Simulation summary

DFT (LDA) run on cubic beryllia in Fm3̄m finished: hole effective mass (harmonic mean over directions) = 0.943 m_0, Hill-averaged shear modulus GH = 178.0 GPa, Hill-averaged Young's modulus = 437.7 GPa, elastic stiffness coefficient c11 = 369.0 GPa, elastic stiffness coefficient c12 = 220.0 GPa [measured: BeO (P63mc): shear modulus 143 GPa (density 2.84 g/cm3, not fully dense), Young's modulus 400 GPa (ceramic, hot pressed)]
DFT-PBEsol run on Fe3CoPt2Ni2 in Pmmm, -0.75% uniaxial strain along [100] finished: unit-cell edge length a = 3.626 angstrom, unit cell dimension b = 3.681 angstrom, cell length c = 7.191 angstrom, volumetric mass density = 12.70 g cm⁻³, mean nearest-neighbor separation = 2.546 angstrom, d_min(Fe–first shell) = 2.532 angstrom
DFT-PBEsol run on YPtP in P-6m2 finished: elastic stiffness coefficient c13 = 83.45 GPa, elastic stiffness coefficient c33 = 155.4 GPa, elastic stiffness coefficient c44 = 59.94 GPa, ν_VRH = 0.325, polycrystalline longitudinal elastic wave velocity vl = 4.755 km/s, transverse elastic wave velocity in the polycrystal = 2.420 km/s
TASK run on HgPb4S5 in R-3m finished: me* = 0.44 m_0
B3LYP run on orthorhombic silver gallium diselenide in Aem2 (remark: doubtful: it includes the strain energy of another functional's geometry) finished: energy per atom referenced to the I4̄2d atomic arrangement = 46.66 meV/atom
DFT-r2SCAN run on HfTa2W8 in C2/m finished: ΘD (elastic) = 314.7 K
DFT-r2SCAN run on trigonal CdHgSeTe in P3m1 finished: ΔHf = -0.41 eV/atom
BEEF-vdW run on monoclinic HfSnSSe₃ in Pm (remark: doubtful: the gap is so narrow that the bands may be crossed or inverted) finished: calculated smallest direct gap = 0.722 eV
DFT-PBEsol run on Cs2RbNbOF5 in I4mm, +1% biaxial strain in the (100) plane finished: near-Fermi-level density of states (DOS, window half-width ≈ 0.2 eV) = 0.548 states/eV per atom, strain energy = 0.337 meV/atom, avg. in-plane stress (+ = tension) = 0.457 GPa
vdW-DF-cx run on triclinic C₁₈H₁₀Cl₂O₂S₂ in P1̄, pressure: 2 GPa finished: calculated VBM–CBM gap = 1.20 eV [measured: C18H10Cl2O2S2 (P-1) at ambient pressure: optical gap 2.08 eV (295 K, optical spectroscopy)]
DFT-HSE06 run on rhombohedral InLa₂Te in R3̄m finished: ΘD (elastic) = 194.4 K
r2SCAN+rVV10 run on monoclinic Sn₆Pb₂Se₇S in Cm finished: unit-cell edge length a = 12.68 angstrom, unit cell dimension b = 8.466 angstrom, cell length c = 8.622 angstrom, volumetric mass density = 6.589 g cm⁻³, mean nearest-neighbor separation = 2.724 angstrom, interaxial angle β in the conventional cell = 111.3 degrees
rev-vdW-DF2 run on trigonal Al₂In₂STe₃ in P3m1, (0001) in-plane biaxial strain of +1% finished: me* = 0.10 m_0
SCAN run on trigonal W₃NbSe₅Te₃ in P3m1 finished: near-Fermi-level density of states (DOS, window half-width ≈ 0.4 eV) = 0.251 states/eV per atom
DFT-PBEsol run on rhombohedral PrTlS₂ in R3̄m finished: cell volume per atom = 26.5 Å^3/atom
DFT-HSE06 run on tetragonal SnHgCu₂S₄ in I4̄2m, (001) in-plane biaxial strain of -1% finished: calculated VBM–CBM gap = 0.80 eV [measured: unstrained SnHgCu2S4 (I-42m): optical gap 0.9 eV (at an unstated temperature)]
DFT-r2SCAN run on rhombohedral Lu₂C in R3̄m, fixed Y₂C cell finished: bulk elastic modulus = 46 GPa
DFT-r2SCAN run on orthorhombic Cd₂Ni₃Pt₃ in Pmmm finished: net magnetic moment μ = 0.31 μB/atom
DFT-PBEsol run on triclinic magnesium diarsenate in P1̄, fixed Mg₂V₂O₇ cell finished: me* = 0.42 m_0
vdW-DF run on orthorhombic PdLaSi₂ in Cmcm (remark: doubtful: it includes the strain energy of another functional's geometry) finished: ΔHf = -0.71 eV/atom
WC run on monoclinic Ir₄Zr₄Si₃Ge in Pm (remark: doubtful: it includes the strain energy of another functional's geometry) finished: ΔHf = -1.10 eV/atom
DFT-HSE06 run on trigonal CrW₂S₄Se₂ in P3m1 finished: calculated smallest direct gap = 1.250 eV
rVV10 run on C50H60N4S2 in P-1, at 2 GPa (remark: doubtful: the cell isn't fully relaxed; without LO-TO splitting) finished: top zone-centre optical mode = 3146 cm^-1
TASK run on PtBr2I2 in Cmmm (remark: doubtful) finished: me* = 0.35 m_0
rSCAN run on MoMnIrGe in F-43m (remark: doubtful) finished: near-Fermi-level density of states (DOS, window half-width ≈ 0.2 eV) = 0.306 states/eV per atom, average vF = 3.289 10⁵ m/s, spin polarization P close to the Fermi level = 79.10 %, maximum atom-resolved spin moment = 3.132 Bohr magnetons
rSCAN run on Na2HfCl4Br2 in C2/m (remark: doubtful: it includes the strain energy of another functional's geometry) finished: ΔHf = -1.97 eV/atom
DFT (LDA) run on AgAlSe2 in P3m1 finished: hole effective mass (harmonic mean over directions) = 0.496 m_0
rev-vdW-DF2 run on Ti5S6Te4 in P3m1 finished: cell volume per atom = 22.1 Å^3/atom
PET-OMat-S (machine-learned potential) run on Co3Pd5 in P4/mmm finished: Hill-averaged shear modulus GH = 72.40 GPa, Hill-averaged Young's modulus = 187.9 GPa, elastic stiffness coefficient c11 = 278.6 GPa, elastic stiffness coefficient c12 = 69.09 GPa, elastic stiffness coefficient c13 = 121.4 GPa, elastic stiffness coefficient c33 = 211.6 GPa
rev-vdW-DF2 run on Sn3SSe3Te2 in P3m1 finished: ΔHf = -0.25 eV/atom
DFT-r2SCAN run on trigonal Hf₃VS₄Te₄ in P3m1, sheared by +3.6% between the [112̄0] and [0001] axes (remark: doubtful: the cells may differ in a second way, such as a distortion that only some of them made, so their differences needn't come from the stated change) finished: near-Fermi-level density of states (DOS, window half-width ≈ 0.4 eV) = 0.308 states/eV per atom, spin polarization P close to the Fermi level = 35.10 %, maximum atom-resolved spin moment = 1.577 Bohr magnetons
DFT-HSE06 run on tetragonal SnAlAuSe₄ in I4̄ finished: cell volume per atom = 26.8 Å^3/atom